1T'-tantalum ditelluride in #12 (at 6 GPa) was studied in BEEF-vdW, where its mean atomic volume equals 25 Å3/atom. In experiments on TaTe2 (C2/m) at ambient pressure, the volume is 26.32 Å³/atom (diffraction).

Mg3Nb2S8 in C2/m was studied in HSE06, where its mean atomic volume equals 22 Å3/atom.

Within PET-OMat-S (machine-learned potential), YInCu2Te4 in #10 is found to have a mean atomic volume of 28 Å3/atom.

Zr3Ru2Cu in #65 was studied in PET-OMat-S (machine-learned potential), where its mean atomic volume equals 18 Å3/atom.

Within r2SCAN, HgPbF6 in #148 is found to have a mean atomic volume of 16 Å3/atom.

Within HSE12s, Rh3IrAl4 in #123 (at 10 GPa) is found to have a mean atomic volume of 13 Å3/atom.

copper(II) sulfide (CuS) in #156 was studied in HSE06, where its mean atomic volume equals 17 Å3/atom. In the lab, CuS (P63/mmc) shows a volume of 17.04 Å³/atom (diffraction).

Ti5Ta in #189 was studied in r2SCAN+rVV10, where its mean atomic volume equals 17 Å3/atom.

TaIr3Ga2 in #123 (at 5 GPa) was studied in HSE06, where its mean atomic volume equals 14 Å3/atom.

Within PBEsol, Cr3Co in Pm-3n (+0.8% uniaxial strain along [001]) is found to have a mean atomic volume of 11 Å3/atom.

Sb3Cl14Br in #87 was studied in HSE06, where its mean atomic volume equals 32 Å3/atom.

Within BEEF-vdW, ScMnCl5 in #15 (spins parallel) is found to have a mean atomic volume of 29 Å3/atom.

FePt2Pd6 in #12 was studied in PBEsol, where its mean atomic volume equals 14 Å3/atom.

Within rev-vdW-DF2, ordered MoS0.25Se0.75Te in #8 (at 8 GPa) is found to have a mean atomic volume of 20 Å3/atom.

Within MS-B86bl, Ti2PtAl3 in P63/mmc (+3% biaxial strain in the (0001) plane) (remark: doubtful) is found to have a mean atomic volume of 17 Å3/atom.

Ti2Cr in #139 was studied in LDA, where its mean atomic volume equals 14 Å3/atom.

Within PBEsol, TiNb6 in I4/mmm is found to have a mean atomic volume of 17 Å3/atom.

Y5Sc3Sb8 in #166 was studied in MACE-MPA-0 (machine-learned potential), where its mean atomic volume equals 28 Å3/atom.

TiNb3CN3 in #156 was studied in MACE-MPA-0 (machine-learned potential), where its mean atomic volume equals 11 Å3/atom.

Within PBEsol, Ru4CoPt3Al8 in #139 is found to have a mean atomic volume of 13 Å3/atom.

Within MACE-MPA-0 (machine-learned potential), Fe3Pd2Ni in #12 (at 9 GPa) is found to have a mean atomic volume of 13 Å3/atom.

chalcopyrite CuAlSe2 in I-42d (+1% uniaxial strain along [001]) was studied in SevenNet-l3i5 (machine-learned potential), where its mean atomic volume equals 22 Å3/atom. As measured, unstrained CuAlSe2 (I-42d) has a volume of 21.54 Å³/atom (diffraction).

Within HSE06+D3, C2H12Ga2N2 in #14 (at 2 GPa) is found to have a mean atomic volume of 8 Å3/atom.

LaSc3O6 in Imm2 was studied in MACE-MPA-0+D3(BJ) (machine-learned potential), where its mean atomic volume equals 13 Å3/atom.